h-boron nitride, +0.75% uniaxial strain along [1-100]; rVV10 (remark: without LO-TO splitting); maximum zone-center phonon frequency (no LO-TO splitting): 1315 cm⁻¹; vs experiment: unstrained BN (hexagonal, AA' stacking, P63/mmc): highest zone-centre phonon 1366 cm⁻¹ (Raman spectroscopy)
V6CN5 (Amm2, No. 38), on the lattice of Ta6CN5; PBEsol; mean density of states in a window of roughly ±0.4 eV centred on EF: 0.345 states/eV per atom